How well do first-principles methods describe Er7Au2Te2 (C2/m)?

Volume. Calculations give 26.82 Å³/atom with r²SCAN and 26.38 Å³/atom with r2SCAN+rVV10. Experiment gives 26.43 Å³/atom (293 K, diffraction).